Compound  Symmetry  System  Method  Remark  Theoretical bandgap [eV]  experiment
Sc2InN3  P-3m1, trigonal  (0001)-plane biaxial strain: +1.2%  HSE03  -  2.01  -
In3GaSe4  P3m1  +0.75% uniaxial strain along [1-100]  HSE06@PBE  -  0.90  -
HfZrBi2Br2  -  sheet  vdW-DF-cx  -  0.00  -
rock-salt BaS  Fm-3m  -  DFT-r2SCAN  -  2.52  band gap = 3.78 eV
zinc silicon nitride (ZnSiN2)  P3m1, trigonal  external pressure of 6 GPa  r2SCAN0  -  3.03  -
In3P2As  P3m1, trigonal  -  HSE06@PBE  -  0.87  -
Hf2ZrS6  -  sheet, -2% biaxial strain in its plane  HSE06@PBE  -  1.77  -
WMoSSe3  P3m1  -1.5% biaxial strain in the (0001) plane  PBE+D3(BJ)  -  0.77  -
VSiC2  P-4m2  -  DFT-PBE  -  0.00  -
In4PAs2Sb  Cm  -1.5% biaxial strain in the (001) plane  HSE03  doubtful: the step to a band edge, which was taken from another method's bands, may not hold here  0.00  -
α-Si3N4  P31c  -1.5% uniaxial strain along [0001], other dimensions held  HSE06@PBE  -  5.99  unstrained Si3N4 (P31c): optical gap = 5.6 eV (powder, diffuse reflectance edge)
ordered PtS0.5Se1.5  Cm, monoclinic  -  DFT-PBE  -  0.00  -
Ga3P2Sb  I-4m2, tetragonal  cell parameters taken from Ga3As2Sb  HSEsol  -  0.88  Ga3P2Sb (alloy, F-43m): band gap = 1.7 eV (film, spectroscopic ellipsometry)
InBi2Ga3N6  P31m, trigonal  -  DFT-PBEsol  -  0.00  -
GaAlO3  R3c, rhombohedral  -  DFT-PBEsol  -  3.89  GaAlO3 (alloy, R-3c): band gap = 6.45 eV (film, XPS energy-loss onset)
ordered W0.5Mo0.5  Cmmm, orthorhombic  (010)-plane biaxial strain: -1.5%  LAK  -  0.00  -
LaH2F  P6/mmm  +2% uniaxial strain along [11-20], other dimensions held  DFT-PBEsol  -  2.27  -
ordered In0.5Ga0.5N  R3m, rhombohedral  uniaxially strained by -1% along [0001]  HSE06@PBE  -  1.23  In0.5Ga0.5N (alloy, wurtzite, P63mc): band gap = 1.75 eV (film, 295 K, optical absorption)
BaPbTi2O6  Pmm2, orthorhombic  under uniaxial strain of +2% in the [001] direction, other dimensions fixed  DFT-r2SCAN  -  2.43  -
wurtzite MgO  P63mc  on the lattice of ZnO  TPSS  -  3.83  unstrained MgO (Fm-3m): band gap = 7.8 eV (direct)
VGeSi  F222, orthorhombic  (010)-plane biaxial strain: +2.4%  DFT-PBE  -  0.00  -
YAlN2  I41/amd, tetragonal  -  LAK  -  1.84  -
HfZrGe2O8  C222, orthorhombic  -  HSEsol  -  4.68  -
ordered MgI1.25Br0.75  -  two-dimensional structure, in-plane εxx = εyy = +1.5%  HSE06@PBE  -  4.72  -
ordered W0.5Mo0.5O3  -  two-dimensional structure, -1% in-plane uniaxial strain perpendicular to the shortest lattice vector  DFT-PBE  -  1.03  -
cesium oxide (Cs2O)  Pnnm, orthorhombic  -  r2SCAN+rVV10  -  1.22  Cs2O (R-3m): band gap = 2.0 eV (n-type)
Ta3Nb2C5  C2/m  +2.4% biaxial strain in the (010) plane  TPSS  -  0.00  -
Si3GeN4SeO  P1  P1 order with 38% unlike pairs  DFT-HSE06  -  4.68  -
Hg3STe2  P3m1  +1.5% uniaxial strain along [0001]  DFT (LDA)  -  0.00  -
W2Sn2SSe7  P3m1  -  DFT-PBE  -  0.00  -
As2P5I3  Cm, monoclinic  external pressure of 8 GPa  PBE+D3(BJ)  -  0.00  -
SnGeSe2  Pmc21  -  DFT (LDA)  -  0.47  -